Simulation summary

crystal & space group & system & lab value & method & remark & result \\
\hline
wurtzite aluminum phosphide & P6$_{3}$mc & external pressure of 0.5 GPa & - & PBEsol & - & volume strain ε$_{V}$ -0.568 % \\
Fe-Co-Pd compound Fe$_{3}$Co$_{2}$Pd$_{2}$ & R3m & -3.6% strain applied along the [0001] axis & - & LDA & doubtful & N(E) within ~0.2 eV of E$_{F}$ 1.437 states/eV per atom; spin polarization around the Fermi energy -31.75 %; strain energy per atom 14.63 meV/atom \\
ordered Ba$_{0.5}$Sr$_{0.5}$TiO$_{3}$ & Pm & +1.6% (100) biaxial strain & - & TPSS & - & average electron effective mass 0.61 m_0 \\
iron ruthenium nickel boride Fe$_{2}$RuNiB$_{2}$ & Fmm2 & - & - & PBE & - & mass per unit volume 8.392 g/cc; mean nearest-neighbor separation 2.190 Å; length of lattice vector a 4.345 Å; cell parameter along the b axis 7.216 Å; lattice constant c 7.399 Å; ⟨d$_{NN}$⟩ (Ru site, 15-fold coordination) 2.551 Å \\
barium iridium manganese oxide Ba$_{3}$Ir$_{2}$MnO$_{9}$ & P6$_{3}$/mmc & - & - & r2SCAN & - & magnetic moment 0.46 μ_B/atom \\
MnS & Cmc21 & - & MnS (F-43m): volume 21.95 Å³/atom (diffraction) & PBEsol & - & volume per atom 19.3 Å³ per atom \\
AuSbV$_{2}$O$_{7}$ & C2 & +1.5% (001) biaxial strain & - & LDA+U & doubtful & average electron effective mass 1.94 m_0 \\
InGaO3 & Cm & -2.4% biaxial strain in the (010) plane, other dimensions held & unstrained InGaO3 (β-Ga2O3 type, C2/m): band gap 3.3 eV (approximate) & HSE06+D4 & - & calculated band gap 3.32 eV \\
ordered Sn$_{0.25}$Ge$_{0.75}$ & P-4m2 & biaxially strained by +2% in the (110) plane, cell otherwise fixed & - & PBEsol & - & N(E) within ~0.2 eV of E$_{F}$ 0.069 states/eV per atom; strain energy per atom 7.983 meV/atom; mean in-plane stress σ$_{∥}$ (positive = tensile) 2.482 GPa \\
BaPbTeSe & R3m & - & - & HSE06 & - & calculated band gap 1.99 eV \\
GeTiO$_{4}$ & P6$_{3}$mc & - & - & r2SCAN & - & mass per unit volume 2.254 g/cc; mean nearest-neighbor separation 1.746 Å; length of lattice vector a 5.774 Å; lattice constant c 9.415 Å; ⟨d$_{NN}$⟩ (Ti site, 4-fold coordination) 1.799 Å \\
sodium nitride & P6$_{3}$/mmc & - & - & PET-OMAD-S (machine-learned potential) & doubtful: the cell is unstable against strain in DFT & G$_{H}$ 8.82 GPa; polycrystalline Young's modulus (Hill) 24.20 GPa; second-order elastic constant C$_{11}$ 40.08 GPa; second-order elastic constant C$_{12}$ 35.97 GPa; second-order elastic constant C$_{13}$ 11.43 GPa; second-order elastic constant C$_{33}$ 85.35 GPa \\
La$_{2}$Lu$_{2}$N$_{3}$F$_{3}$ & Pm & -1% (001) biaxial strain & - & MACE-MPA-0 (machine-learned potential) & - & volume per atom 16.0 Å³ per atom \\
titanium oxide Ti$_{4}$O$_{5}$ & I4/m & external pressure of 12 GPa & - & PW91 & - & N(E) within ~0.2 eV of E$_{F}$ 0.417 states/eV per atom \\
ordered Mg$_{0.5}$Cd$_{0.5}$SnO$_{3}$ & Pmn2$_{1}$ & -1.5% (001) biaxial strain & - & PBEsol & - & distance from O to its farthest first-shell neighbor 2.497 Å; perpendicular strain ε$_{⊥}$ along the (001) normal 1.347 % \\
Pb2ZrNbO6 & Fm-3m & +2.4% biaxial strain in the (001) plane, other dimensions held & - & PBEsol & - & N(E) within ~0.2 eV of E$_{F}$ 0.394 states/eV per atom; strain energy per atom 19.04 meV/atom; mean in-plane stress σ$_{∥}$ (positive = tensile) 9.070 GPa \\